CdZnSe2 [#156] / PBEsol / ΔHf: -0.58 eV/atom
Li3V3S5Se [#8] / PBEsol / a-axis lattice constant: 17.13 angstrom / cell parameter along the b axis: 3.296 angstrom / c: 6.282 angstrom / density: 3.866 g/cm^3 / average nearest-neighbour interatomic distance: 2.368 angstrom / conventional unit-cell parameter β: 90.05 deg
cobalt aluminide [#187] / r2SCAN+rVV10 / volume: 11.9 A^3/atom
Na3LiGe4 [#62] / PBEsol / volume: 23.2 A^3/atom
LuScTaNbO8 [P2], +4.5% biaxial strain in the (010) plane / PBEsol / calculated bandgap energy: 3.26 eV
Ru4Ge3C [R3] / PET-OMat-S (machine-learned potential) / volume: 13.8 A^3/atom
RbFeTe2 [#15] / HSE06 / calculated lowest direct bandgap: 1.530 eV / maximum local spin moment: 3.562 μ_B
M'-yttrium tantalate, +1% uniaxial deformation along [010], cell otherwise fixed / PBE / average nearest-neighbour interatomic distance: 1.992 angstrom / min. O–1NN distance: 1.888 angstrom / d_max from O to its first coordination shell: 2.005 angstrom
LiAuO [#70], ε_[100] = -0.75%, uniaxial / MACE-MPA-0 (machine-learned potential) / strain energy: 0.203 meV per atom / uniaxial normal stress (compression negative): -0.657 GPa
InGaPAs [#8] / HSE06@PBE / calculated bandgap energy: 0.78 eV
TaWS3Se, sheet, +1% uniaxial strain in its plane, at right angles to a shortest lattice vector / RPBE (remark: doubtful) / work function φ: 5.48 eV
wurtzite beryllium oxide [#186], +2.4% biaxial strain parallel to (10-10) / revPBE+D3(BJ) / calculated bandgap energy: 7.17 eV; vs measured: unstrained BeO (wurtzite, P63mc): band gap = 10.6 eV
Ge4WSnO8 [P2/m] / PBEsol / volume: 13.6 A^3/atom
TiWN2 [R-3m] / LDA / volume: 9.5 A^3/atom
rock-salt rubidium iodide, at a pressure of 3 GPa / PBE0@PBE / calculated lowest direct bandgap: 5.939 eV; vs measured: RbI (rocksalt, Fm-3m) at ambient pressure: band gap = 6.1 eV
lead metastannate [#221], at a pressure of 5 GPa / LDA / volume: 12.8 A^3/atom; vs measured: PbSnO3 (Fd-3m) at ambient pressure: volume = 15.39 Å³/atom (diffraction)
NbTi3O8 [Pmm2], +2.4% biaxial strain in the (010) plane / r2SCAN / calculated bandgap energy: 0.00 eV
ScPS4 [I-4] / PET-OMAD-S+D3(BJ) (machine-learned potential) / volume: 20.1 A^3/atom
Ni3Cu3Sn2 [Pm], -0.75% uniaxial strain along [001] / MACE-MPA-0 (machine-learned potential) / strain energy: 0.319 meV per atom / uniaxial normal stress (compression negative): -1.027 GPa
VNbSi2 [#166] / PBEsol / ΔHf: -0.16 eV/atom
rock-salt rubidium bromide / GW (G0W0 from PBE) / calculated lowest direct bandgap: 6.830 eV; vs measured: band gap = 7.51 eV (NaCl structure)
CoFe [#11] / PET-OMat-S (machine-learned potential) / ΔHf: -0.01 eV/atom
aluminum diboride [#191], +2.25% biaxial strain parallel to (10-10) / LDA / strain energy: 10.66 meV per atom / half-trace of the in-plane stress tensor (compression negative): 10.04 GPa
Al2NAs [#6] / r2SCAN / calculated bandgap energy: 0.00 eV